First-principles data

NbSiSe2Br6 in P1 by r2SCAN+D4 => formation enthalpy -0.9 eV/atom
TiZnLi2O4 in I-4 by DD-r2SCANH with spin-orbit coupling => Eg^dir − Eg (DD-r2SCANH) 0.57 eV
Ga2Ir3Mn3B in P-62m by r²SCAN => largest atomic magnetic moment 3.77 Bohr magnetons, net magnetization 1.21 T, magnitude of the spin polarisation P at the Fermi energy 13 %, energy advantage of parallel spin alignment over the best alternative arrangement 31 meV per magnetic atom
GdLa2O4Br in P4/mmm by r2SCAN+rVV10 => volume 19 Å3/atom
Ti5O8 in F-43m, double counting: fixed, kelvin: 600 by PBEsol+DMFT at 600 K with a fixed double counting => minimum of the magnetic-ion character at the VBM and at the CBM (DMFT, 0 if gapless or if the gap is set by a wide band) 0.0 %
NiZrB2 in Pnma by r²SCAN => volume 10 Å3/atom
Be4OF6 in R3 by r²SCAN => optical dielectric constant calculated with r2SCAN 2.05
BiCuF6 in R-3 by r²SCAN => density 5.60 g cm⁻³
Bi2I3Cl3 in F222 by r2SCAN+rVV10 => magnetic moment 0.0 μB per atom
CaMnZnSb2 in P-3m1 by r²SCAN => largest atomic magnetic moment 4.23 Bohr magnetons, net magnetization 0.00 T, magnitude of the spin polarisation P at the Fermi energy 0.0 %, energy advantage of parallel spin alignment over the best alternative arrangement -234 meV per magnetic atom
Rb2Ni3O4 in R-3m by HSE => theoretical minimum direct energy gap 3.78 eV
PbFCl-type yttrium fluorosulfide by GGA-PBE => magnetic moment 0.0 μB per atom
RaAu2SnTe4 in I222 by r2SCAN+rVV10 => formation enthalpy -0.6 eV/atom
NiSnF6 in R-3 by r²SCAN => density 4.70 g cm⁻³, ΔE vs. competing phases -69 meV atom⁻¹, E_coh 4.20 eV/atom
Mn3YBa4O12 in R-3m by r2SCAN+U => formation enthalpy -2.7 eV/atom
Hg3AsSe4I in P63mc by HSE06+D3 => theoretical Eg 1.9 eV [lab value: band gap 2.13 eV (optical absorption)]
Cs3Lu2Br9 in P-3m1 by GGA-PBE => theoretical Eg 4.0 eV
IrMn2 in Pnma by r²SCAN => volume 14 Å3/atom
Ba2XeO6 in Fm-3m by GGA-PBE => density 5.60 g cm⁻³, E_coh 3.53 eV/atom
VIrCl6 in R-3 by r2SCAN+U => largest atomic magnetic moment 1.78 Bohr magnetons, net magnetization 0.00 T, energy advantage of parallel spin alignment over the best alternative arrangement -1.2 meV per magnetic atom
Ca2MnAlAsO3 in P4/nmm by r²SCAN => theoretical Eg 0.6 eV
AgPb2YSe4 in C2/m by r2SCAN+rVV10 => formation enthalpy -1.0 eV/atom
InPt2Gd2 in P4/mbm by r²SCAN => volume 22 Å3/atom
lithium metagermanate (Li2GeO3) in C2/c by r²SCAN => density 4.45 g cm⁻³, ΔE vs. competing phases -42 meV atom⁻¹, E_coh 4.73 eV/atom [lab value: Li2GeO3 (Cmc21): density 3.5 g/cm³ (single crystal, 293 K, ultrasonic velocity)]